Calculated properties

Compound & Space group & System & Functional & Remark & Volume [Å³ per atom] & experiment \\
\hline
tetragonal Sc3O4Br & #123 & - & DFT-r2SCAN & - & 14.5 & - \\
tetragonal LaGd2SnO & #123 & - & DFT-HSE06 & not the ground state & 23.9 & - \\
trigonal ordered Sn0.25Ge0.25Si0.5O2 & #143 & - & DFT-PBEsol & - & 17.9 & - \\
tetragonal Cs2IrCl2Br4 & #139 & - & DFT-PBEsol & - & 31.4 & - \\
VMo2S4 & C2/m & -1.2% uniaxial strain along [001] & DFT-PBEsol & - & 15.3 & unstrained VMo2S4 (C2/m): volume 16.03 Å³/atom (diffraction) \\
rhombohedral CuSiBiS & #160 & - & LAK & - & 24.7 & - \\
trigonal RbCrSe2O8 & #147 & - & DFT-r2SCAN & - & 15.2 & - \\
cubic CaSiO3 perovskite & #221 & - & HISS & - & 9.0 & CaSiO3 (P-1): volume 13.26 Å³/atom (diffraction) \\